Computed values

| formula | symmetry | system | measured | functional | remark | result |
|---|---|---|---|---|---|---|
| orthorhombic TaNb$_{3}$AsBi$_{3}$ | Pmm2, No. 25 | - | - | DFT-PBEsol | without LO-TO splitting | highest Γ-point phonon frequency 239 cm-1 |
| trigonal VZr$_{3}$Ti$_{2}$N$_{6}$ | P$\bar{3}$m1, No. 164 | - | - | r2SCAN+SOC | - | formation energy per atom -1.8 eV per atom |
| rhombohedral Pb$_{3}$ZnSTe$_{3}$ | R3m, No. 160 | - | - | DFT-r2SCAN | doubtful: the gap is so narrow that the bands may be inverted | CBM effective mass 0.15 m₀ |
| monoclinic AgCuSn | Cc, No. 9 | - | - | DFT-HSE06 | - | electronic DOS in a window of about ±0.2 eV centered on the Fermi energy 0.229 states/eV per atom |
| orthorhombic Hf$_{3}$TaC$_{4}$ | Pmmm, No. 47 | - | - | PET-OMat-S (machine-learned potential) | - | lowest zone-center optical phonon frequency (negative if imaginary) 106.2 cm-1 |
| monoclinic Os$_{2}$O$_{5}$ | C2/m, No. 12 | - | - | DFT-HSE06 | - | average volume per atom 13 Å^3/atom |
| tetragonal Rb$_{2}$MgSiSe$_{4}$ | I$\bar{4}$2m, No. 121 | lattice fixed to that of Rb$_{2}$MgSiS$_{4}$ | - | DFT-PBEsol | - | calculated min. direct gap 2.789 eV |
| tetragonal SrCa$_{2}$NSb | P4/mmm, No. 123 | - | - | GAM | - | bulk modulus K 46 GPa |
| monoclinic SiSe$_{2}$O$_{6}$ | P2$_{1}$/c, No. 14 | - | - | r2SCAN+D3(BJ) | - | average ε$_{∞}$ 3.307; directionally averaged long-wavelength refractive index 1.819 |
| tetragonal ordered Zn$_{2}$AsI$_{0.5}$Br$_{0.5}$ | I$\bar{4}$, No. 82 | (100) in-plane biaxial strain of +1.6%, no out-of-plane cell relaxation | - | DFT-PBEsol | doubtful | average ε$_{∞}$ 7.852; directionally averaged long-wavelength refractive index 2.802 |
| rhombohedral Hf$_{3}$O | R$\bar{3}$c, No. 167 | - | - | rev-vdW-DF2 | - | electronic DOS in a window of about ±0.2 eV centered on the Fermi energy 0.298 states/eV per atom |
| tetragonal Au$_{2}$CdSiSe$_{4}$ | I$\bar{4}$2m, No. 121 | - | - | DFT-HSE06 | - | average volume per atom 25 Å^3/atom |
| LaRhP | I41md | -1.6% uniaxial strain along [110] | - | r2SCAN+rVV10 | - | electronic DOS in a window of about ±0.2 eV centered on the Fermi energy 0.503 states/eV per atom; E$_{strain}$ 1.891 meV per atom; tension-positive uniaxial stress -1.954 GPa |
| triclinic CsLiTeBrCl$_{5}$ | P1, No. 1 | - | - | DFT (LDA) | - | average volume per atom 31 Å^3/atom |
| hexagonal tungsten disilicide | - | -0.5% axial strain in the [1$\bar{1}$00] direction | - | DFT-r2SCAN | - | lowest zone-center optical phonon frequency (negative if imaginary) 161.5 cm-1 |
| monoclinic Be$_{2}$Ge$_{2}$BiSb$_{3}$ | C2, No. 5 | - | - | rev-vdW-DF2 | - | electronic DOS in a window of about ±0.2 eV centered on the Fermi energy 0.032 states/eV per atom |
| open-framework silicon (Si24) | Cmcm, No. 63 | +1.6% axial strain in the [010] direction | unstrained Si (Cmcm): band gap = 1.29 eV (powder, optical absorption edge) | GFN1-xTB (tight binding) | - | calculated VBM–CBM gap 0.5 eV |
| MgMnNi₄Au₂N₂ | I4/mmm | under biaxial strain of -1% in the (100) plane | - | MACE-MPA-0 (machine-learned potential) | not the ground state | lowest zone-center optical phonon frequency (negative if imaginary) 57.23 cm-1 |
| CdSbSe3 | R-3 | - | - | r2SCAN+D3(BJ) | - | CBM effective mass 0.15 m₀ |
| tetragonal PtAl$_{4}$ | I4/mmm, No. 139 | - | - | DFT-r2SCAN | - | formation energy per atom -0.4 eV per atom |
| tetragonal Ba$_{4}$Hg | I4/m, No. 87 | - | - | BEEF-vdW | - | average volume per atom 52 Å^3/atom |
| Ag2HgSiS3Te | Cm | - | - | MACE-MPA-0 (machine-learned potential) | - | bulk modulus K 38 GPa |
| monoclinic RbPbH$_{2}$ | C2, No. 5 | - | - | BEEF-vdW | - | average volume per atom 33 Å^3/atom |
| ZrRhBi | F-43m | +2% biaxial strain in the (001) plane | - | DFT-HSE06 | - | calculated VBM–CBM gap 1.2 eV |
| La2ScAlO6 | P-6m2 | - | - | DFT-PBEsol | - | average volume per atom 17 Å^3/atom |
| cubic LiYPdPb | F$\bar{4}$3m, No. 216 | lattice fixed to that of LiYPdSn | - | BEEF-vdW | - | calculated VBM–CBM gap 0.2 eV |
| rhombohedral NbSe$_{2}$H | R3m, No. 160 | - | - | LDA (VWN) | - | calculated VBM–CBM gap 1.2 eV |
| rhombohedral HfNbSnS$_{6}$ | R3, No. 146 | - | - | r2SCAN+D3(BJ) | - | lowest zone-center optical phonon frequency (negative if imaginary) 48.67 cm-1 |
| trigonal InGeO$_{3}$ | P$\bar{3}$1m, No. 162 | - | - | PET-MAD-S 1.6+D3(BJ) (machine-learned potential) | without LO-TO splitting | highest Γ-point phonon frequency 759 cm-1 |
| orthorhombic ordered Zr$_{1.5}$Ti$_{1.5}$Te$_{2}$ | Amm2, No. 38 | +1% axial strain in the [100] direction | - | HSE06+D3(BJ) | - | calculated VBM–CBM gap 0.0 eV |
| tetragonal RuAl$_{2}$ | P4/mmm, No. 123 | - | - | DFT-PBEsol | - | average volume per atom 17 Å^3/atom |
| cubic double perovskite strontium aluminum tantalate | - | +3% (110) biaxial strain | - | DFT-PBEsol | - | lowest zone-center optical phonon frequency (negative if imaginary) -56.57 cm-1; average ε$_{∞}$ 4.388; directionally averaged long-wavelength refractive index 2.095 |